Simulation summary

Calculations on AuBiAs (P213) with r2SCAN yield a ν (Hill average) of 0.360, a v$_L$ (polycrystal) of 3.276 km s⁻¹, a transverse sound velocity v$_t$ of the polycrystalline aggregate of 1.531 km s⁻¹ and a Debye temperature from elastic wave velocities of 177.7 K. With HSE06, we obtain for Al$_4$SiO$_8$ (C2/m, No. 12) ((001)-plane biaxial strain: -2.4%) a longest Si–X distance (X = first-shell neighbor) of 1.826 Å and a lattice strain Δd/d$_0$ of the (001) planes of 1.517 %. Calculations on CoCsC$_4$O$_4$ (I$\bar{4}$, No. 82) with DD-r2SCANH yield a calculated direct gap E$_g$,dir of 6.964 eV. Calculations on Sr2RuAlO6 (Fm-3m) (+2% biaxial strain in the (001) plane) with MACE-MPA-0 (machine-learned potential) (remark: not the ground state) yield an elastic strain energy of 7.172 meV per atom and a half-trace of the in-plane stress tensor (compression negative) of 4.702 GPa. Calculations on HfTe (P4/nmm, No. 129) with HSE06+D3(BJ) (remark: doubtful: it relaxed to a cell whose proportions differ from the given one's by over 8%) yield a calculated energy band gap of 0.00 eV. With LDA, we obtain for Ag$_2$Cu$_2$Rh$_3$ (Amm2, No. 38) (remark: doubtful: it includes the strain energy of another functional's geometry) an energy relative to the Cmcm ordering of -13.64 meV per atom. With HSE06, we obtain for W$_3$Ti$_2$Ta$_3$ (Immm, No. 71) a calculated energy band gap of 0.00 eV. With ADP (force field), we obtain for hexagonal close-packed Nb (remark: doubtful: it relaxed to a cell whose proportions differ from the given one's by over 8%) an energy relative to the body-centred cubic (bcc) structure of 183.6 meV per atom. With r2SCAN, we obtain for Ti8AgPdZn2 (I4/mmm) (-1% uniaxial strain along [001]) an a-axis length of 4.250 Å, a length of lattice vector c of 21.60 Å, a ρ of 6.195 g cm⁻³, an average nearest-neighbor distance of 2.770 Å, a minimum distance from Ag to its nearest neighbors of 2.822 Å and a longest Ag–X distance (X = first-shell neighbor) of 3.005 Å. With BEEF-vdW, we obtain for Pd$_3$Hf$_5$ (P4/mmm, No. 123) a ΔE$_f$ of -0.50 eV per atom. Calculations on Mn$_2$LaSr$_2$O$_7$ (I4mm, No. 107) (ferromagnetically ordered) with rSCAN yield a N(E) within ~0.4 eV of E$_F$ of 0.090 states/eV per atom, a spin polarization near the Fermi level of 99.88 % and a largest local magnetic moment (spin contribution) of 3.313 μB. Experiment gives Mn2LaSr2O7 (bilayer Ruddlesden-Popper, tetragonal, type-A AFM, I4/mmm) an ordered moment of 2.63 μB (for Mn, 20 K, single crystal neutron diffraction). Calculations on Ga$_2$In$_4$Te$_3$Se$_3$ (P3m1, No. 156) ((0001)-plane biaxial strain: -1.2%) with HSE06+D3 yield a lattice strain Δd/d$_0$ of the (0001) planes of 0.845 %. Calculations on Pb$_2$H$_7$NS (Cc, No. 9) with r2SCAN+rVV10+SOC yield a directionally averaged hole effective mass (harmonic mean) of 0.724 m0. With PET-OMat-S (machine-learned potential), we obtain for Cu$_4$Y$_3$Ge$_4$ (Immm, No. 71) (under uniaxial strain of +3% in the [001] direction) a volume of 18.0 A^3/atom. Calculations on CaPO$_3$ (R$\bar{3}$, No. 148) with PBEsol yield a RI at 193 nm of 2.278, an optical constant k at λ = 193 nm of 0.606, a directionally averaged long-wavelength refractive index of 2.389 and a n$_e$ − n$_o$ of -0.069. Calculations on Al$_2$CoIr$_2$FeZr$_2$ (P$\bar{4}$m2, No. 115) (under uniaxial strain of +1% in the [001] direction) with HSE06 yield a net magnetic moment μ of 0.12 μB/atom. With HSE06, we obtain for Ce2N2Cl5 (Cmmm) (at 4 GPa) a calculated energy band gap of 0.00 eV. Calculations on VCu$_2$NaS$_4$ (P$\bar{4}$2m, No. 111) with PBEsol (remark: doubtful) yield a directionally averaged hole effective mass (harmonic mean) of 0.787 m0. Calculations on CrMo4Ni (P3m1) with r2SCAN (remark: doubtful: the run may have ended in a false, metastable or unconverged electronic or spin state) yield a net magnetic moment μ of 0.00 μB/atom. Calculations on Ca2Cu3AlSn4 (P-4m2) with PET-OMat-S (machine-learned potential) yield a lowest q = 0 optical phonon frequency ν$_{opt}$ (minus sign if imaginary) of -29.40 cm-1. With vdW-DF, we obtain for Bi$_3$CuAg$_2$ (P3m1, No. 156) a N(E) within ~0.2 eV of E$_F$ of 0.358 states/eV per atom. With LDA, we obtain for Hg$_2$Pb$_3$S$_4$Te (R3m, No. 160) (pressurized to 6 GPa) a N(E) within ~0.2 eV of E$_F$ of 0.123 states/eV per atom. Calculations on cubic Laves phase Co$_2$Nb ([111] axis strained by -3.6%, remaining dimensions unchanged) with r2SCAN yield a N(E) within ~0.2 eV of E$_F$ of 1.397 states/eV per atom and a σ (uniaxial, tension positive) of -18.50 GPa. With r2SCAN, we obtain for Ni$_5$Ru$_3$ (Cmmm, No. 65) a ρ of 10.59 g cm⁻³, an average nearest-neighbor distance of 2.534 Å, an a-axis length of 7.202 Å, a unit cell dimension b of 7.218 Å, a length of lattice vector c of 3.599 Å and a ⟨d⟩ from the Ru site to its 12 NNs of 2.550 Å. With PBEsol+DMFT, we obtain for BaLaTi2O6 (P4/mmm) (at 10 GPa) a maximum dynamically screened moment of a d shell in the paramagnetic state of 0.161 μB, a max. instantaneous d moment of 1.260 μB and a quasiparticle mass enhancement factor m*/m$_b$ of 1.346. With MACE-MPA-0 (machine-learned potential), we obtain for NiAg$_2$SiTe$_4$ (I$\bar{4}$2m, No. 121) an incompressibility of 45 GPa. With PBEsol, we obtain for CuPt$_5$ (P$\bar{6}$2m, No. 189) a volume of 14.6 A^3/atom. With PBEsol, we obtain for CaC$_2$ (I4/mmm, No. 139) ((001)-plane biaxial strain: +4.5%) an a-axis length of 3.997 Å, a length of lattice vector c of 6.307 Å, a ρ of 2.113 g cm⁻³, an average nearest-neighbor distance of 1.682 Å, a minimum distance from C to its nearest neighbors of 1.262 Å and a longest C–X distance (X = first-shell neighbor) of 1.262 Å. In the lab, unstrained CaC2 (I4/mmm) shows a = 3.886, c = 6.401 Å (powder, diffraction) and a density of 2.222 g/cm³. Calculations on C$_{14}$H$_{12}$O$_8$S$_4$ (P$\bar{1}$, No. 2) with r2SCAN+D4 yield a volume of 11.1 A^3/atom. Measurements on C14H12O8S4 (P-1) find a volume of 11.43 Å³/atom (100 K, diffraction). With HSE06, we obtain for CuNiEu$_2$As$_2$ (P$\bar{6}$m2, No. 187) a ΔE$_f$ of -0.93 eV per atom. With DD-r2SCANH, we obtain for CuNaSe (Cmme, No. 67) ((001)-plane biaxial strain: +2%) a calculated energy band gap of 3.39 eV. Calculations on ZrTiPd2Si2 (P-4m2) with PBEsol yield a directionally averaged hole effective mass (harmonic mean) of 0.759 m0, a G$_{Hill}$ of 62.14 GPa, a VRH Young's modulus of 164.5 GPa, a C$_{11}$ of 251.8 GPa and a C$_{12}$ of 87.38 GPa.